DFT results

With SevenNet-l3i5 (machine-learned potential), we obtain for BeCd5Se6 in P3m1, #156 a shear modulus (Hill average) of 11.65 GPa, a Young's modulus (Hill average) of 32.27 GPa, an elastic constant C11 of 57.78 GPa, an elastic constant C12 of 42.24 GPa, an elastic constant C13 of 34.25 GPa and an elastic constant C33 of 85.46 GPa.
Calculations on chlorine (Cl) in Cmce, #64 with PET-OMAD-S+D3(BJ) (machine-learned potential) (remark: doubtful: it relaxed to a cell whose proportions differ from the given one's by over 8%; without LO-TO splitting) yield a top optical phonon of 467 cm⁻¹. Experimentally, it has a highest zone-centre phonon of 539 cm⁻¹ (Raman spectroscopy).
With MACE-MPA-0 (machine-learned potential), we obtain for ZrPd2NiSi4 in Pm a bulk modulus of 130 GPa.
Calculations on Cs2O in R-3m with rev-vdW-DF2 yield a calculated band gap of 1.0 eV. Measurements on Cs2O (phase not stated) find a band gap of 2.0 eV (film, n-doped surface layer).
With DFT (r2SCAN), we obtain for CuMnO2 in P-1, #2 (+2% uniaxial deformation along [100], cell otherwise fixed) a hole mass (harmonic mean over directions) of 2.257 m_e, a largest spin moment on one atom of 3.724 μB and a uniaxial stress, positive in tension of 4.977 GPa. In experiments on unstrained CuMnO2 (triclinic, magnetically ordered, P-1), the ordered moment is 3.05 μB (powder, for Mn, earlier neutron diffraction).
Calculations on Co2TaSi2 in I4/mmm, #139 with PET-OMat-S (machine-learned potential) yield a volume of 13 Å³ per atom.
Calculations on CuTi4Al5 in P4/mmm with DFT (r2SCAN) yield a lattice constant a of 2.831 Å, a lattice constant c of 19.24 Å, a density of 4.197 g/cm³, a mean distance to the nearest neighbour of 2.745 Å, a shortest distance from Al to its first shell of neighbours of 2.566 Å and a longest distance from Al to its first shell of neighbours of 2.850 Å.
With DFT (r2SCAN), we obtain for In7P2AsSb4 in R3m, #160 an energy of formation of -0.2 eV per atom.
With PET-OMat-S (machine-learned potential), we obtain for Ta2NbMo6 in C2/m, #12 a bulk modulus of 230 GPa.
Calculations on alpha-ThSi2-type LaSi2 in I41/amd with DFT (r2SCAN) (remark: without LO-TO splitting) yield a top optical phonon of 410 cm⁻¹.
With rVV10, we obtain for Nb2CSe2 in R-3m (started as R-3m) an energy of formation of -0.8 eV per atom.
Calculations on Au3Cu2 in R-3m (on the lattice of Pt3Cu2) with DFT (r2SCAN) yield a density of states within about 0.2 eV of the Fermi level of 0.262 states/eV per atom.